crystal; space group; system; method; remark; result; experimental value
Zn₃In₂Se₆; R3; -; BEEF-vdW; -; E_form -0.63 eV atom⁻¹; -
CdAl₂SnO₆; R3; neutral aluminum-on-tin antisite (AlSn), 40-atom host supercell; TPSS; -; "total spin magnetic moment of the cell 0.999 Bohr magnetons; maximum site-projected spin moment 0.074 Bohr magnetons"; -
CaAgCuSi₂; -; (100)-cut slab, thickness ≈ 8 Å; HISS; doubtful: the k-mesh, or the interpolation on it, may be too coarse; workfunction 4.00 eV; -
ordered Hg₀.₂Zn₀.₈S₀.₂Te₀.₈; I4̄; -; r2SCANh; -; calculated band gap 1.92 eV; -
Ba2CaCr2O6; I4/mmm; neutral Ba vacancy, 44-atom cell; r2SCAN+rVV10; -; "total spin magnetic moment of the cell 22 Bohr magnetons; maximum site-projected spin moment 2.383 Bohr magnetons"; -
Cs₂Cd₂OSe₂(010) slab; C2/m; 6.5-Å-thick slab; HSE06 hybrid DFT; -; γ_surf 0.33 J m-2; -
YHBrI; P6₃mc; 2D sheet, thickness of 4 layers; HSE06+D3; -; calculated band gap 3.77 eV; -
La₈RhGe₅; I4̄; neutral nitrogen interstitial defect (Nᵢ), 28-atom host supercell; r2SCAN+SOC; -; N(E) within ~0.4 eV of E_F 0.414 states/eV per atom; -
MgCd₂S₃; P3m1; gallium incorporated on the cadmium sublattice (GaCd) (site 4 of 4), 1 in every 12 substituted; HSE06 hybrid DFT; -; "calculated width of the largest electronic gap close to E_F 2.081 eV; calculated E_gap (HOMO-LUMO) 0.000 eV"; -
Rb₂MgHF₃(100) slab; Immm; 10.1-Å-thick slab; MS0; -; electron affinity (EA) 0.64 eV; -
BaMn₂Bi₂(101) slab; I4/mmm; 8.6-Å-thick slab; DFT (PBEsol); not the ground state; γ_surf 0.64 J m-2; -
La₂Sc₂Sb₂P; I4/mmm; -; DFT (PBEsol); -; cell volume per atom 26.9 Å^3/atom; -
LaScNi₂Si₂(112̄0) slab; P3̄m1; 4.1-Å-thick slab; DFT (PBEsol); -; workfunction 3.47 eV; -
MnNi₂Al₃(110) slab; P4/mmm; 4.0-Å-thick slab; HSE06 hybrid DFT; -; calculated band gap 0.00 eV; -
Ge₃Sn₂Pb₃; Fmm2; -; DFT (PBEsol); -; E_form 0.20 eV atom⁻¹; -
Fe₅Ni; C2/m; -; DFT (PBEsol); not the ground state; E_form 0.08 eV atom⁻¹; -
Pb4CdS2Te3; Cm; -; DFT (PBEsol); -; m_e* 0.19 m_0; -
BaTl₂S₂; R3̄m; zinc incorporated on the thallium sublattice (ZnTl), 1 in every 14 substituted; r2SCAN meta-GGA; doubtful: it includes the strain energy of another functional's geometry; ΔE_sub 1.05 eV; -
Ta₂Ti₃C₅; R3̄m; -; r2SCAN meta-GGA; -; "lattice constant a 3.107 Å; c 37.90 Å"; -
Ca₃PtGa₃Sn₂; P31m; neutral missing tin atom (VSn), supercell size: 27 atoms, reference: pure elements; PET-OMat-S (machine-learned potential); -; defect formation enthalpy ΔH_f 0.98 eV; -
La5SnGe2; Fmmm; neutral La vacancy (14-fold site), 32-atom cell; DFT-LDA; -; N(E) within ~0.4 eV of E_F 1.108 states/eV per atom; -
In₃B₃P₅As; P3m1; -; HSE06 hybrid DFT; -; N(E) within ~0.4 eV of E_F 0.034 states/eV per atom; -
high-pressure clinoenstatite (MgSiO3); C2/c; Pb substituting for Si, 1 in 8; HSE06 hybrid DFT; -; "calculated width of the largest electronic gap close to E_F 4.225 eV; calculated E_gap (HOMO-LUMO) 4.225 eV"; undoped MgSiO3 (enstatite, Pbca): band gap = 8.8 eV (300 K, normal-incidence specular reflectance)
Cu₃Mo₂O₉; P1̄; -; N12-SX; -; "calculated width of the largest electronic gap close to E_F 3.091 eV; calculated E_gap (HOMO-LUMO) 3.091 eV; maximum site-projected spin moment 0.742 Bohr magnetons"; Cu3Mo2O9 (monoclinic P2_1/m, P21/m): ordered moment = 0.69 μB (for Cu, 1.6 K, neutron powder diffraction)